With DFT (r2SCAN), we obtain for BaAgGa2 (space group R-3m) a Drude plasma energy ħΩ_p of 4.42 eV, a √⟨v_F²⟩ of 5.47 ×10⁵ m/s, a ρ·λ of 16.3 ×10⁻¹⁶ Ω m², an ωp,min of 2.59 eV, a Drude plasma energy (maximum over directions) of 5.09 eV and a resistivity scaling figure of merit ρλ for the best axis of 13.1 ×10⁻¹⁶ Ω m². Calculations on MgAl2Se2S2 (space group R-3m) with r²SCAN+rVV10 yield an electron effective mass mn* (density of states) of 1.3 m_0, a 300 K effective density of conduction-band states NC of 3.7e+19 cm⁻³, an energy offset of the second conduction band from the first of 0.05 eV, a hole effective mass mh* of 2.8 m_0, a hole DOS effective mass of 6.4 m_0 and a hole effective density of states (Nv) at 300 K of 4.1e+20 cm⁻³. Calculations on Rb2NbCl4F2 (space group C2/m) with r²SCAN+rVV10 yield a principal EFG component Vzz at the Rb site of -0.47 ×10²¹ V/m², an asymmetry parameter η of the Rb EFG tensor of 0.51, an absolute value of eQV_zz/h at the rubidium nucleus of 1.52 MHz, a highest-frequency Rb NQR line of 0.790 MHz, a principal EFG component Vzz at the Nb site of -2.51 ×10²¹ V/m² and an asymmetry parameter η of the Nb EFG tensor of 0.15. Calculations on Sc5CS4 (space group I4/m) with DFT (r2SCAN) yield a Drude plasma energy ħΩ_p of 4.52 eV, a √⟨v_F²⟩ of 5.48 ×10⁵ m/s, a ρ·λ of 13.7 ×10⁻¹⁶ Ω m², an ωp,min of 4.23 eV, a Drude plasma energy (maximum over directions) of 5.06 eV and a resistivity scaling figure of merit ρλ for the best axis of 12.1 ×10⁻¹⁶ Ω m². Calculations on Sr2ZnGeSi2 (space group P63/mmc) with DFT (r2SCAN) yield an optical absorption per unit volume of a small spherical particle in water between 400 and 700 nm of 14 μm²/μm³ and an optical absorption per unit volume of a small spherical particle in water between 700 and 1350 nm of 6.4 μm²/μm³. With r²SCAN+SOC, we obtain for LiEu4(CN2)3I3 (space group P63/mmc) a net spin magnetization of 0.97 T. Calculations on Rb5Hg2F12 (space group C2/m) with DFT (r2SCAN) yield a number of electrons in occupied 4p states per Rb atom of 6.0, an occupied Rb 4p band center relative to the Fermi level of -8.46 eV, a number of electrons in occupied 5d states per Hg atom of 9.7, an occupied Hg 5d band center relative to the Fermi level of -4.60 eV, a number of electrons in occupied 2p states per F atom of 5.6 and an occupied F 2p band center relative to the Fermi level of -2.58 eV. Calculations on orthorhombic chromium(III) vanadate (space group Cmcm) with r²SCAN+U yield a computed energy gap of 2.44 eV. In experiments on it, the band gap is 2.62 eV (orthorhombic CrVO4-type (phase III), powder, 300 K, optical absorption). With r²SCAN+U, we obtain for Fe2SnCl6 (space group C2/m) a hole mass 16° off [10−1] of 1.1 m_0, a hole mass 13° off [101] of 1.8 m_0 and a hole effective mass along the b axis of 4.6 m_0. With DFT (r2SCAN), we obtain for CaFeRuSi2 (space group I-4m2) a volume dependence of the magnetic moment, ∂ln m/∂ln V of 0.73 and a hydrostatic bulk modulus of 121 GPa. With DFT (r2SCAN), we obtain for Hf4CuGe (space group I422) an average Bader volume of Hf of 18.4 Å^3, an average Bader volume of Cu of 18.0 Å^3 and an average Bader volume of Ge of 21.7 Å^3. With r²SCAN+rVV10 shifted to the HSE06 gap, we obtain for ordered FrI0.75Cl0.25 (space group Cmmm) an absorption threshold for vertical transitions at α = 1 μm⁻¹ of 4.61 eV, a computed absorption onset relative to the band gap of 0.12 eV, an absorption threshold for vertical transitions at α = 10 μm⁻¹ of 5.41 eV, a direct absorption coefficient at 589 nm of 0.00 per μm and a maximum theoretical PV efficiency for a 0.5-micrometer-thick absorber (direct absorption only) of 0.0 %.